Q: What does HSE06 give for rock-salt gallium nitride?
A: The computed widest gap near the Fermi level is 1.938 eV and the computed gap between filled and empty levels is 1.938 eV.
Experiment gives GaN (2H, P63mc) a band gap of 3.44 eV (direct).

Task: estimate the HISS result for a neutral interstitial O atom (O(i)) in ScInGaN3 (C2) (cell size N_atoms = 36).
Answer: computed widest gap near the Fermi level 3.864 eV and computed gap between filled and empty levels 3.864 eV

Q: What does DD-r2SCANH give for ordered HfSn0.5Ge0.5O4 (Cmm2)?
A: The computed widest gap near the Fermi level is 5.361 eV and the computed gap between filled and empty levels is 5.361 eV.

Task: estimate the r2SCAN+SOC result for a neutral S-site vacancy (V(S)) (site 2 of 4) in a sheet of Sn2PtS4Se2 (cell size N_atoms = 27).
Answer: computed widest gap near the Fermi level 0.738 eV and computed gap between filled and empty levels 0.738 eV

Task: estimate the HSE06 result for SiS2 (silicon disulfide) (C2).
Answer: computed widest gap near the Fermi level 3.520 eV and computed gap between filled and empty levels 3.520 eV

Q: What does GW (G0W0 from r2SCAN) give for a Cd-for-Ag substitution (Cd(Ag)) in AgCNS (Pnnm) (1/8 substitution) (remark: doubtful)?
A: The computed widest gap near the Fermi level is 1.432 eV.
When AgCNS (C2/c) is measured, the band gap is 3.4 eV (powder, nanostructure, diffuse reflectance).

Task: estimate the HSE06 result for a Zn-for-Al substitution (Zn(Al)) in double perovskite strontium aluminum tantalate (Fm-3m) (1/4 substitution) (remark: doubtful: the run may have ended in a false, metastable or unconverged electronic or spin state).
Answer: computed widest gap near the Fermi level 4.488 eV and computed gap between filled and empty levels 0.000 eV

Task: estimate the HSE06 result for ordered SnPtS3.5Te0.5 (Cm).
Answer: computed widest gap near the Fermi level 1.166 eV and computed gap between filled and empty levels 1.166 eV

Q: What does HSE06 give for a Hg-for-Al substitution (Hg(Al)) in CsAlF4 (cesium tetrafluoroaluminate) (P-62m) (1/6 substitution)?
A: The computed widest gap near the Fermi level is 4.811 eV, the computed gap between filled and empty levels is 1.978 eV, the net spin moment of the cell is 1 μB and the largest spin moment on one atom is 0.351 μB.

Task: estimate the r2SCAN+D4 result for ordered Cd0.75Hg0.25Se (Pmc21).
Answer: computed widest gap near the Fermi level 0.664 eV and computed gap between filled and empty levels 0.664 eV

Q: What does HSE06 give for Hg substituting for Zn (next to 2 Se and 2 Te) in Zn4SSe2Te (Amm2) (1 in 16)?
A: The computed widest gap near the Fermi level is 1.379 eV and the computed gap between filled and empty levels is 1.379 eV.

Q: What does revM11 give for a Si-for-O substitution (Si(O)) (4-fold site) in BaZrO3 (barium zirconate) (I4/mcm) (1/24 substitution) (remark: doubtful)?
A: The computed widest gap near the Fermi level is 6.820 eV.
In the lab, undoped BaZrO3 (Pm-3m) shows a band gap of 5.1 eV (powder, UV-vis diffuse reflectance).

Task: estimate the DD-RSH-CAM result for a Sb-for-Mo substitution (Sb(Mo)) (5-fold site) in TlMo2O2Cl7 (P-1) (1/8 substitution) (remark: doubtful).
Answer: computed widest gap near the Fermi level 3.824 eV

Task: estimate the r2SCAN+rVV10 result for In2CrAlO6 (R3).
Answer: computed widest gap near the Fermi level 1.822 eV and computed gap between filled and empty levels 1.822 eV

Task: estimate the HSE06 result for a Sb-for-S substitution (Sb(S)) (site 2 of 2) in Sc3InS6 (R3) (1/24 substitution).
Answer: computed widest gap near the Fermi level 1.193 eV, computed gap between filled and empty levels 1.193 eV, net spin moment of the cell 1 μB and largest spin moment on one atom 0.354 μB

Task: estimate the r²SCAN result for a neutral C vacancy in CsCO3 (R-3c) (40-atom cell).
Answer: computed widest gap near the Fermi level 1.532 eV and computed gap between filled and empty levels 0.000 eV

Q: What does HISS give for a P-for-Sb substitution (P(Sb)) in Li3SbS4 (lithium thioantimonate) (I-42m) (1/8 substitution)?
A: The computed widest gap near the Fermi level is 4.073 eV and the computed gap between filled and empty levels is 4.073 eV.

Q: What does HSE06 give for hexagonal YH3O3?
A: The computed widest gap near the Fermi level is 5.488 eV and the computed gap between filled and empty levels is 5.488 eV.

Q: What does PBEsol give for a Mn-for-Ca substitution (Mn(Ca)) in CaAl2O4 (monocalcium aluminate) (P21/m) (1/4 substitution)?
A: The computed widest gap near the Fermi level is 2.814 eV and the computed gap between filled and empty levels is 2.814 eV.

Task: estimate the r2SCAN0 result for a N-for-O substitution (N(O)) in ScOF (scandium oxyfluoride) (Pnma) (1/16 substitution) (remark: doubtful).
Answer: computed widest gap near the Fermi level 4.062 eV

Q: What does HISS give for a Zn-for-Cu substitution (Zn(Cu)) in MgPdCuO4 (Imma) (1/4 substitution)?
A: The computed widest gap near the Fermi level is 2.728 eV, the computed gap between filled and empty levels is 2.728 eV, the net spin moment of the cell is 3 μB and the largest spin moment on one atom is 0.790 μB.

Task: estimate the HSE06 result for a neutral S-site vacancy (V(S)) (6-fold site) in beta-CsBiS2 (P21/c) (cell size N_atoms = 32).
Answer: computed widest gap near the Fermi level 1.437 eV and computed gap between filled and empty levels 1.437 eV
Experimentally, undoped CsBiS2 (β, CsSbS2 type, P21/c) has a band gap of 1.43 eV.

Q: What does DD-RSH-CAM+SOC give for K2Pb2Ge2O7 (P-3)?
A: The computed widest gap near the Fermi level is 5.219 eV and the computed gap between filled and empty levels is 5.219 eV.

Task: estimate the DD-RSH-CAM result for a Sr-for-In substitution (Sr(In)) (site 2 of 2) in bixbyite indium oxide (Ia-3) (1/16 substitution) (remark: doubtful: the run may have ended in a false, metastable or unconverged electronic or spin state).
Answer: computed widest gap near the Fermi level 2.426 eV, computed gap between filled and empty levels 0.000 eV and largest spin moment on one atom 0.351 μB
As measured, undoped In2O3 (cubic, Ia-3) has a band gap of 2.8 eV (direct).